DFT results

When cubic perovskite CsCdF₃ is calculated with MACE-MPA-0 (machine-learned potential), the V/N is 19 Å^3/atom. We ran DFT-r2SCAN on SrBaHfSnO6 in P4/mmm and found that its V/N is 14 Å^3/atom. We ran PET-OMAD-S (machine-learned potential) on Pb3Si2C3 in Amm2 (remark: doubtful: it relaxed to a cell whose proportions differ from the given one's by over 8%) and found that its V/N is 20 Å^3/atom. We ran DFT-PBE on HfGeO₄ in #30 (remark: doubtful) and found that its V/N is 11 Å^3/atom. Measurements on HfGeO4 (I41/a) find a volume of 10.34 Å³/atom (diffraction). When ordered PbS₀.₅Se₀.₅ in #123 is calculated with DFT-r2SCAN, the V/N is 28 Å^3/atom. When ordered Mo₂Se₀.₅S₀.₅ in #164 is calculated with rev-vdW-DF2, the V/N is 16 Å^3/atom. We ran DFT-PBEsol on AlBN2 in R3m (+2% biaxial strain in the (0001) plane) and found that its V/N is 8 Å^3/atom. When Ca₂CuFeO₄ in #123 (+1.2% biaxial strain in the (001) plane) is calculated with SevenNet-l3i5 (machine-learned potential), the V/N is 13 Å^3/atom. When MoReS₃Se in #25 (+0.8% uniaxial strain along [010]) is calculated with rev-vdW-DF2, the V/N is 18 Å^3/atom. We ran PET-OMat-S (machine-learned potential) on ordered Cd₀.₅Zn₀.₅Se in #186 (-3% biaxial strain in the (0001) plane) and found that its V/N is 26 Å^3/atom. When Sr₂HfSi₂O₈ in #100 is calculated with DFT-PBE, the V/N is 15 Å^3/atom. When Pb2Bi2Te5 in P-3m1 is calculated with rVV10, the V/N is 37 Å^3/atom. When ordered Si₀.₅Ge₀.₂₅Sn₀.₂₅ in #156 (+0.8% biaxial strain in the (11-20) plane) is calculated with DFT-r2SCAN, the V/N is 24 Å^3/atom. We ran DFT-PBEsol on ZnGeN₂ in #156 and found that its V/N is 12 Å^3/atom. When ZnGeN2 (Pna21) is measured, the volume is 11.40 Å³/atom (diffraction). We ran RPBE on In₂AlN₃ in #36 (-3% uniaxial strain along [010]) and found that its V/N is 14 Å^3/atom. We ran DFT-r2SCAN on TiTaRu₂ in #123 and found that its V/N is 15 Å^3/atom. When WMo3Se8 in Pm is calculated with rev-vdW-DF2, the V/N is 22 Å^3/atom. When MgCd2S3 in P63mc (+1% biaxial strain in the (10-10) plane) is calculated with PET-MAD-S 1.6 (machine-learned potential), the V/N is 25 Å^3/atom. We ran PET-OMat-S (machine-learned potential) on zincblende GaBi in #216 and found that its V/N is 34 Å^3/atom. We ran r2SCAN+D3(BJ) on AlPS₄ in #23 (+2.4% biaxial strain in the (001) plane) and found that its V/N is 25 Å^3/atom. When unstrained AlPS4 (P222) is measured, the volume is 23.99 Å³/atom (diffraction). When Pb₂SnTiO₆ in #87 (+1% biaxial strain in the (100) plane) is calculated with DFT-PBE, the V/N is 13 Å^3/atom. When Ca₄Nb₂O₉ in #164 is calculated with MACE-MPA-0 (machine-learned potential), the V/N is 15 Å^3/atom. When Ta₂O₅ in #59 (+1.5% uniaxial strain along [010]) is calculated with DFT-PBEsol, the V/N is 14 Å^3/atom. In the lab, unstrained Ta2O5 (Pmmm) shows a volume of 12.73 Å³/atom (diffraction). When face-centered cubic Cu is calculated with DFT (LDA), the V/N is 11 Å^3/atom. In the lab, it shows a volume of 11.83 Å³/atom (diffraction). When Ta3Mo5 in Pmmm is calculated with EAM (force field), the V/N is 16 Å^3/atom. When Cs2LiGaH4F2 in C2/m (-2% uniaxial strain along [001]) is calculated with DFT (LDA), the V/N is 14 Å^3/atom. We ran DFT-PBE on Ta₃Cr₃C₄ in #156 and found that its V/N is 11 Å^3/atom. We ran DFT-PBEsol on ScAlN2 in R-3m (+3% uniaxial strain along [11-20]) and found that its V/N is 10 Å^3/atom. We ran PBE+D3(BJ) on ordered NbS₁.₅Se₀.₅ in #6 and found that its V/N is 19 Å^3/atom. When VNbO₄ in #65 is calculated with DFT-PBE, the V/N is 11 Å^3/atom. We ran MACE-MPA-0 (machine-learned potential) on PdCoGe2 in Pmn21 and found that its V/N is 15 Å^3/atom. We ran GFN1-xTB (tight binding) on δ-TiN and found that its V/N is 9 Å^3/atom. Measurements on it find a volume of 9.49 Å³/atom (diffraction).